DFT results

hybrid DFT (HSE06) run on MoSeTe in P-6m2, [1-100] axis strained by +2.25%, remaining dimensions unchanged finished: calculated band-gap energy = 0.8 eV
DFT (LDA) run on rock-salt HfN in Fm-3m finished: bulk modulus B0 = 310 GPa [experimental value: bulk modulus = 306 GPa (rock salt, from single-crystal elastic constants)]
PBE+U run on strontium manganese vanadium oxide (SrMnV2O8) in P21/m finished: cell volume per atom = 14 Å^3/atom
DFT (PBE) run on Ge3Si3N8 in R3, -1.2% equibiaxial strain in (0001) finished: strain perpendicular to the (0001) plane = 0.597 %
PBE+D3(BJ) run on SnGeSi6O16 in C2, -2% equibiaxial strain in (010) finished: directional harmonic mean hole mass ⟨1/mh*⟩⁻¹ = 2.983 m0
DFT (r2SCAN) run on gamma-HMnO2 finished: electron band mass = 1.56 m0
DFT (r2SCAN) run on double perovskite Cs2AgInBr6, at p = 1.5 GPa finished: calculated lowest direct bandgap = 0.533 eV [experimental value: Cs2AgInBr6 (Fm-3m) at ambient pressure: optical gap = 2.36 eV (powder, diffuse reflectance)]
DFT (PBEsol) run on 2H-AlN finished: theoretical density = 3.253 g/cc, mean nearest-neighbour (NN) spacing = 1.891 Å, cell length a = 3.114 Å, unit-cell edge length c = 4.984 Å, ⟨d⟩ from the Al site to its 4 NNs = 1.895 Å [experimental value: density = 3.3 g/cm³ (wurtzite, 298 K), a = 3.111 Å (wurtzite)]
MACE-MPA-0+D3(BJ) (machine-learned potential) run on Ca3SiSe in Imma (remark: without LO-TO splitting) finished: maximum zone-center phonon frequency (no LO-TO splitting) = 240 cm^-1
rSCAN run on molybdenum tantalum nitride (Mo2TaN3) in P-3m1, at p = 1.5 GPa finished: density of electronic states g(E) within roughly 0.2 eV on either side of the Fermi level = 0.540 states/eV per atom
PBE+SOC run on CuRu3Al2 in P-3m1, on the lattice of NbRu3Al2 finished: density of electronic states g(E) within roughly 0.2 eV on either side of the Fermi level = 1.236 states/eV per atom
optB86b-vdW run on face-centered cubic Ag finished: elastic modulus C44 = 49.19 GPa, Hill-averaged Poisson ratio = 0.364, longitudinal sound speed in the polycrystalline material = 3.789 km/s, isotropic aggregate VS = 1.751 km/s, Debye temperature derived from elastic moduli = 227.8 K [experimental value: C44 = 46.1 GPa, Poisson's ratio = 0.37 (fcc, 298 K), longitudinal speed of sound = 3.6 km/s (isotropic), transverse speed of sound = 1.61 km/s (polycrystal, 295 K), Debye temperature = 225 K (bulk)]
DFT (r2SCAN) run on Hf2N2Te in P-3m1 finished: bulk modulus B0 = 153 GPa
LAK run on HfTi3O8 in Pmmm finished: calculated lowest direct bandgap = 2.311 eV
DFT (PBE) run on hafnium niobium nitride (HfNb3N4) in P-6m2 (remark: doubtful: it includes the strain energy of another functional's geometry) finished: ΔEf = -1.3 eV per atom
DFT (PBEsol) run on ZnGa2S4 in Aem2 finished: ΔEf = -0.7 eV per atom